Simulation summary

Fe2Pd3Pt3 (Fmm2) was studied in EAM (force field), where its shear modulus (Hill average) equals 65.22 GPa, its Young's modulus (Hill average) equals 179.6 GPa, its highest zone-centre vibration of the computed cell equals 229.6 cm⁻¹ and its energy of mixing from FePd3 and FePt3 in the Pmmm structure equals 17.59 meV/atom. When bulk Si3N4 (Fd-3m) is measured, the band gap is 4.85 eV (powder, soft X-ray emission and absorption). Within r2SCAN, the (0001) surface of β-Si3N4 (P63/m) (7.3 Å film) is found to have a calculated smallest direct gap of 2.234 eV. Within revPBE, a (111) film of LiAl3 (about 12 Å thick, with In for the outermost Al) is found to have a work function of 3.72 eV. A neutral Sb-on-Ge antisite (site 2 of 2) in ScGe2SbTe5 (P3m1) (36-atom cell) was studied in rev-vdW-DF2, where its mean outward shift of the defect site's first shell of neighbours equals 0.078 Å and its largest shift of a host atom equals 0.156 Å.